{"compound": "hexagonal TiMoC2", "space_group": "P63/mmc, hexagonal", "method": "DFT (PBEsol)", "volume [Å^3/atom]": 10}
{"compound": "rhombohedral HoCdMnScO6", "space_group": "R3, rhombohedral", "method": "r²SCAN+U", "volume [Å^3/atom]": 11}
{"compound": "hexagonal MgW2CN2", "space_group": "P63/mmc, hexagonal", "method": "r2SCAN meta-GGA", "volume [Å^3/atom]": 10}
{"compound": "TiGeMoO6", "space_group": "Pmn21", "method": "r²SCAN+U", "volume [Å^3/atom]": 10}
{"compound": "AgAu7Ir4W4Se24", "space_group": "P21/m", "system": "no spin", "method": "r²SCAN+rVV10", "volume [Å^3/atom]": 22}
{"compound": "hexagonal Ga4Ge3", "space_group": "P63/m, hexagonal", "method": "r2SCAN meta-GGA", "volume [Å^3/atom]": 27}
{"compound": "trigonal Mn3TiO6", "space_group": "P31m, trigonal", "method": "r²SCAN+U", "volume [Å^3/atom]": 11}
{"compound": "NbCoAs2", "space_group": "Pnma", "method": "r²SCAN+rVV10", "volume [Å^3/atom]": 16}
{"compound": "tetragonal LiAlSnSe4", "space_group": "I-4, tetragonal", "method": "HSEsol", "volume [Å^3/atom]": 26}
{"compound": "orthorhombic HfMnSn2", "space_group": "Pbam, orthorhombic", "system": "spin-unpolarized", "method": "r2SCAN meta-GGA", "volume [Å^3/atom]": 19}
{"compound": "TlCu3Ti2Se5", "space_group": "Cmcm", "method": "r2SCAN meta-GGA", "volume [Å^3/atom]": 20}
{"compound": "monoclinic zirconium(IV) molybdate", "space_group": "C2/c, monoclinic", "method": "r2SCAN meta-GGA", "volume [Å^3/atom]": 13, "experimental value": "volume = 13.00 Å³/atom (diffraction)"}
{"compound": "monoclinic K3AlTa4Si2O17", "space_group": "C2/m, monoclinic", "method": "r2SCAN meta-GGA", "volume [Å^3/atom]": 11}
{"compound": "GdCu3O3", "space_group": "P2/c", "method": "r²SCAN+rVV10", "volume [Å^3/atom]": 14}
{"compound": "trigonal VSnAs2", "space_group": "P3, trigonal", "method": "r²SCAN+rVV10", "volume [Å^3/atom]": 20}
{"compound": "orthorhombic MgIn2SnO6", "space_group": "Pna21, orthorhombic", "method": "r²SCAN+rVV10", "volume [Å^3/atom]": 12}